| formula | space group | system | method | remark | highest optical phonon frequency at Γ [1/cm] | measured |
|---|---|---|---|---|---|---|
| MnOs6Al5 | Cmmm | - | MACE-MPA-0 (machine-learned potential) | without LO-TO splitting | 339 | - |
| MgNi2 | Pnma | - | PET-OMat-S (machine-learned potential) | without LO-TO splitting | 353 | - |
| wurtzite ZnTe | P63mc | - | GGA-PBEsol | without LO-TO splitting | 184 | ZnTe (zinc blende, F-43m): highest zone-centre phonon 177 cm⁻¹ (single crystal, 300 K, off-resonance Raman) |
| Sc4GaC2Bi | P-6m2 | - | GGA-PBEsol | without LO-TO splitting | 546 | - |
| TiSi | Cmmm | - | SG4 | without LO-TO splitting | 368 | - |
| Sr2CdSeO6 | Fm-3m | - | SevenNet-0 (machine-learned potential) | without LO-TO splitting | 686 | - |
| SrAl2P2 | P63/mmc | - | GGA-PBEsol | without LO-TO splitting | 431 | - |
| TaNbCo4Al2 | P4/mmm | - | SevenNet-l3i5 (machine-learned potential) | without LO-TO splitting | 298 | - |
| Ce2ZrO6 | P-3m1 | - | GGA-PBEsol | without LO-TO splitting | 562 | - |
| C14H10 | P21 | at 3 GPa | r2SCAN+D3(BJ) | without LO-TO splitting | 3251 | C14H10 (P21) at ambient pressure: highest zone-centre phonon 3088 cm⁻¹ (295 K, Raman scattering) |
| MgHg4Zn2S7 | Imm2 | - | SevenNet-l3i5+D3(BJ) (machine-learned potential) | without LO-TO splitting | 360 | - |
| TaVGe | Imma | - | HSE | without LO-TO splitting | 438 | - |
| CdZr3O | Cmcm | - | GGA-PBEsol | without LO-TO splitting | 469 | - |
| CBrN | I4mm | - | PET-MAD-S 1.6+D3(BJ) (machine-learned potential) | without LO-TO splitting | 2187 | CBrN (Pmmn): highest zone-centre phonon 2190 cm⁻¹ (polycrystal, 78 K, Raman) |
| SnSe2 | P-3m1 | on the lattice of SnS2 | r2SCAN+D3(BJ) | without LO-TO splitting | 274 | - |
| Ir2Co2NiAl5 | C2/m | - | PET-OMat-S (machine-learned potential) | without LO-TO splitting | 387 | - |
| MoCu3Te4 | P-43m | - | MACE-MPA-0 (machine-learned potential) | without LO-TO splitting | 230 | - |
| Ba5AgZn4 | P4/mmm | - | HSE | without LO-TO splitting | 96 | - |
| SnTiH6 | Fm-3m | - | SevenNet-0 (machine-learned potential) | without LO-TO splitting | 2126 | - |
| Pb2ZnSnTe4 | P2/m | - | SevenNet-l3i5 (machine-learned potential) | without LO-TO splitting | 118 | - |
| Sb3Ga2N5 | I-4m2 | - | GGA-PBEsol | without LO-TO splitting | 640 | - |
| Ti4C2TeSe | P-6m2 | - | SevenNet-l3i5 (machine-learned potential) | without LO-TO splitting | 542 | - |
| Fe6PtNi | Fm-3m | - | EAM (force field) | without LO-TO splitting | 280 | - |
| RuCoNi2 | Imm2 | - | PET-OMat-S (machine-learned potential) | without LO-TO splitting | 280 | - |